Measurements on bulk Ge2SSe (alloy, Pnma) find a band gap of 1.28 eV (optical absorption). When a nanosheet of Ge<sub>2</sub>SSe (No. 11) (1 layer) is calculated with HSE06@PBE, the calculated band gap is 1.72 eV.
We ran vdW-DF-C09 on CdI2-type platinum dioxide and found that its conduction-band effective mass is 0.79 m0.